formula & symmetry & system & theory & remark & magnetic moment per atom [μ_B/atom] & experiment \\
\hline
CuFe & R-3m & - & GGA-PBEsol & - & 1.25 & CuFe (alloy, Fm-3m): saturation moment per atom 1.162 μB (0 K, saturation magnetization) \\
(0 0 1)-oriented Cr3S4-type Co₃Se₄ surface & - & 10.6 Å thick film & DFT-LDA & - & 0.00 & - \\
Mn2CoNiP2 & P21/m & (010) surface, 5.1 Å film & GGA-PBEsol & - & 1.01 & - \\
(1 1 0)-oriented cubic AlCuCo surface & F-43m, #216 & 7.9 Å thick film & GGA-PBEsol & doubtful: the cells may differ in a second way, such as a distortion that only some of them made, so their differences needn't come from the stated change & 0.17 & - \\
(1 1 0)-oriented tetragonal VTi₃ZrN₅ surface & I4mm, #107 & 6.5 Å thick film & GGA-PBE & - & 0.06 & - \\
(1 1 0)-oriented tetragonal AuNiMn₂ surface & P4/mmm, #123 & 8.3 Å thick film & DFT-LDA & - & 2.08 & - \\
Fe5PtNi4 & Pmmm & (110) surface, 4.2 Å film & GGA-PBE & - & 1.76 & - \\
(0 0 1)-oriented monoclinic NiCoRu surface & P2₁/m, #11 & 12.3 Å thick film & RPBE & - & 0.72 & - \\